DFT results

When PtTeO4 (I-4) is calculated with r2SCAN meta-GGA, the cell volume per atom is 14.9 Å3/atom.
When cubic Cd1 Fr1 I3 (Pm-3m) is calculated with optPBE-vdW, the cell volume per atom is 44.3 Å3/atom.
When monoclinic C2 Hg1 N2 S2 (C2/m) (at a pressure of 1.5 GPa) is calculated with HSE06+D3, the cell volume per atom is 18.7 Å3/atom. In experiments on C2 Hg1 N2 S2 (C2/m) at ambient pressure, the volume is 20.12 Å³/atom (diffraction).
We ran Stillinger-Weber (force field) on wurtzite CdSe (P6_3mc) (-1.5% (0001) biaxial strain) and found that its cell volume per atom is 27.1 Å3/atom. In the lab, unstrained CdSe (P63mc) shows a volume of 28.05 Å³/atom (diffraction).
We ran BLYP on rhombohedral As1 Ba3 H3 P2 Zn3 (R3) and found that its cell volume per atom is 21.6 Å3/atom.
We ran r2SCAN+D3(BJ)-ATM on trigonal Cs2 La1 Lu1 S4 (P-3m1) and found that its cell volume per atom is 29.9 Å3/atom.
We ran MS-PBEl on Ta2V3Cr (R-3m) and found that its cell volume per atom is 14.6 Å3/atom.
When orthorhombic C1 Ir1 N1 Pt1 Sr2 (F222) is calculated with HSE06 hybrid DFT, the cell volume per atom is 19.2 Å3/atom.
We ran GGA-PBEsol on trigonal Ca1 O6 Rh2 (P-31m) and found that its cell volume per atom is 12.4 Å3/atom.
We ran GGA-PBEsol on In3Al4P7 (R3m) (+3.6% uniaxial strain along [1-100]) and found that its cell volume per atom is 22.8 Å3/atom.
We ran r2SCAN+rVV10 on monoclinic Ag2 Ni1 Y3 (C2/m) and found that its cell volume per atom is 22.0 Å3/atom.
When rhombohedral Ga2 N1 P1 (R3m) (uniaxially strained by -2% along [1-100]) is calculated with GGA-PBEsol, the cell volume per atom is 15.4 Å3/atom.
When cubic Ca1 La1 Pt4 (F-43m) is calculated with MACE-MPA-0 (machine-learned potential), the cell volume per atom is 19.8 Å3/atom.
We ran r2SCAN meta-GGA on cubic YOF (F-43m) and found that its cell volume per atom is 13.0 Å3/atom. When YOF (R-3m) is measured, the volume is 13.10 Å³/atom (diffraction).
When trigonal Mo2 Zn1 (P-3m1) is calculated with DFT-LDA, the cell volume per atom is 14.5 Å3/atom.
When cubic C1 Hf2 Ru6 (Fm-3m) is calculated with MACE-MPA-0 (machine-learned potential), the cell volume per atom is 14.4 Å3/atom.
When tetragonal Ag1 Cd1 Ta1 (P4/nmm) is calculated with DFT-LDA, the cell volume per atom is 17.3 Å3/atom.
We ran r2SCAN meta-GGA on In2S3 (C2/m) and found that its cell volume per atom is 23.2 Å3/atom. As measured, In2S3 (R-3c) has a volume of 21.83 Å³/atom (diffraction).
When orthorhombic Rb1 Te1 (Pbam) is calculated with OFR2, the cell volume per atom is 38.1 Å3/atom.
When cubic Ca1 Ga1 Nb1 Os1 (F-43m) is calculated with HSE06 hybrid DFT, the cell volume per atom is 16.8 Å3/atom.
When monoclinic Ge1 Si3 (Cc) (uniaxially strained by +1.5% along [100]) is calculated with r2SCAN meta-GGA, the cell volume per atom is 19.1 Å3/atom.
We ran PET-OMat-S (machine-learned potential) on MgGa2GeN4 (I-42m) (-1.5% uniaxial strain along [001]) and found that its cell volume per atom is 11.9 Å3/atom.
When monoclinic H1 Na1 Sn1 (P2_1/m) is calculated with PBEsol+SOC, the cell volume per atom is 20.9 Å3/atom.
We ran HSE12s on monoclinic Au1 Ga2 Mg4 Pt3 (C2) (+2% (001) biaxial strain) and found that its cell volume per atom is 18.2 Å3/atom.
When trigonal Ga3 In1 P3 Sb1 (P3m1) is calculated with GGA-PBEsol, the cell volume per atom is 23.4 Å3/atom.
When rhombohedral Br6 Na2 Sn1 Sr1 (R3) is calculated with MACE-MPA-0 (machine-learned potential), the cell volume per atom is 34.4 Å3/atom.
When orthorhombic As2 Ca3 Sr1 (Immm) is calculated with SCAN+rVV10, the cell volume per atom is 28.4 Å3/atom.
We ran GGA-PBEsol on hexagonal H1 S1 Y1 (P-6m2) and found that its cell volume per atom is 14.5 Å3/atom.
We ran r2SCAN+rVV10 on MnTe2 (P-3m1) and found that its cell volume per atom is 26.3 Å3/atom. In experiments on MnTe2 (Pa-3), the volume is 27.89 Å³/atom (diffraction).
We ran HSE06 hybrid DFT on orthorhombic Ir1 Si1 Y2 (Amm2) and found that its cell volume per atom is 22.0 Å3/atom.
When tetragonal scheelite BiVO4 (-3% (110) biaxial strain) is calculated with r2SCAN meta-GGA, the cell volume per atom is 12.3 Å3/atom. In the lab, unstrained BiVO4 (Pbcn) shows a volume of 13.44 Å³/atom (diffraction).
When orthorhombic B2 Co1 Re1 (Amm2) is calculated with TM, the cell volume per atom is 8.9 Å3/atom.